DFT results

Compound; Symmetry; System; measured; Functional; Remark; Result
fluorite-type PtGa2; Fm-3m; -; volume 17.21 Å³/atom (diffraction); GGA-PBEsol; -; mean atomic volume 17.5 Å3/atom
orthorhombic RuIrO4; #65; -; -; LAK; doubtful: it includes the strain energy of another functional's geometry; formation energy per atom -1.22 eV per atom
orthorhombic AuTe2I; #51; -1.6% strain applied along the [010] axis; unstrained AuTe2I (Pmma): volume 30.24 Å³/atom (diffraction); r²SCAN; -; mean atomic volume 31.7 Å3/atom
orthorhombic AuAg2Sn; #25; -; -; PET-OMAD-S (machine-learned potential); -; lowest q = 0 optical phonon frequency ν_opt (minus sign if imaginary) 35.23 cm-1
AgAl3; P4/mmm; on the lattice of CuAl3; -; RPBE+SOC; -; "density of electronic states g(E) within roughly 0.2 eV on either side of the Fermi level 0.316 states/eV per atom; mean magnitude of the group velocity on the Fermi surface 10.58 10⁵ m/s"
orthorhombic Ba2FeVO6; #25; -; -; GGA-PBEsol; -; d_max from V to its first coordination shell 1.932 Å
orthorhombic ordered Cd0.25Hg0.25Mg0.5Se; #25; under +1.5% shear between [010] and [100]; -; GGA-PBE; without LO-TO splitting; top zone-centre optical mode 269 cm-1
rhombohedral Ni4AgCuSn2; #166; -; -; r²SCAN; -; density of electronic states g(E) within roughly 0.2 eV on either side of the Fermi level 0.493 states/eV per atom
orthorhombic ordered Ge0.25Si0.75O2; #71; -; -; PW91; doubtful: it includes the strain energy of another functional's geometry; configurational energy (Cmmm ordering taken as zero) 3.894 meV per atom
K3NaTe2O6; P-3; -; -; MS2; -; CBM effective mass 1.20 m_e
monteponite (cadmium monoxide); -; in the CaO lattice; -; GGA-PBE; -; "average distance from each atom to its closest neighbor 2.420 Å; average Cd-site bond length (6 nearest neighbors) 2.420 Å"
Zn6S5Se; P-4m2; -; -; GGA-PBEsol; -; mean atomic volume 19.7 Å3/atom
trigonal WReSe3Te; #156; -; -; PBE+D3(BJ); -; "D_calc 9.972 g/cm³; average distance from each atom to its closest neighbor 2.558 Å; cell length a 3.278 Å; unit-cell parameter c 13.15 Å; average Re-site bond length (6 nearest neighbors) 2.624 Å"
SnSe2; -; sheet, +2.4% uniaxial strain in its plane, at right angles to a shortest lattice vector, other dimensions held; -; GGA-PBE; -; E_vac − E_VBM 6.09 eV
cubic Li3NbS4; #215; -; -; AM05+U; -; mean atomic volume 28.5 Å3/atom
14H-carborundum; -; biaxially strained by +1.6% in the (0001) plane; unstrained SiC (4H, P63mc): band gap 3.2 eV (298 K); GFN1-xTB (tight binding); -; computed bandgap 2.16 eV